First-principles data

Q: What does DFT-PBEsol give for Li4SnS4 (space group I-4) (compare: structure)?
A: The GGA-PBEsol atomic volume is 20.82 Å³/atom and the formation energy calculated with the PBEsol functional is -1.020 eV per atom.

Experiment gives VCr2C2 (Cmcm) a volume of 9.27 Å³/atom (diffraction).
Q: What does DFT-PBEsol give for VCr2C2 (space group Cmcm) (compare: mixture)?
A: The GGA-PBEsol atomic volume is 8.95 Å³/atom, the formation energy calculated with the PBEsol functional is -0.278 eV per atom and the maximum local magnetic moment (PBEsol) is 0.00 μB.

Q: What does DFT-PBEsol give for tetragonal CsAuBr3 perovskite (space group I4/mmm) (compare: elements)?
A: The GGA-PBEsol atomic volume is 32.97 Å³/atom and the formation energy calculated with the PBEsol functional is -0.893 eV per atom.

Q: What does DFT-PBEsol give for BaRh2Zn (space group R-3m) (compare: structure)?
A: The GGA-PBEsol atomic volume is 18.51 Å³/atom and the formation energy calculated with the PBEsol functional is -0.265 eV per atom.

Q: What does DFT-PBEsol give for YRhGe (space group Pnma) (compare: elements)?
A: The GGA-PBEsol atomic volume is 18.23 Å³/atom and the formation energy calculated with the PBEsol functional is -1.030 eV per atom.

When RhSi (P213) is measured, the formation enthalpy is -122.17 kJ/mol. When RhSi (P21/c) is measured, the volume is 13.04 Å³/atom (diffraction).
Task: estimate the DFT-PBEsol result for FeSi-type RhSi (compare: structure).
Answer: GGA-PBEsol atomic volume 12.75 Å³/atom and formation energy calculated with the PBEsol functional -0.885 eV per atom

Q: What does DFT-PBEsol give for AlZr$_2$N (space group P6$_3$/mmc, #194) (compare: mixture)?
A: The GGA-PBEsol atomic volume is 16.08 Å³/atom and the formation energy calculated with the PBEsol functional is -1.204 eV per atom.

Q: What does DFT-PBEsol give for BiPbPd$_3$S$_2$ (space group R$\bar{3}$m, #166) (compare: mixture)?
A: The GGA-PBEsol atomic volume is 20.33 Å³/atom and the formation energy calculated with the PBEsol functional is -0.404 eV per atom.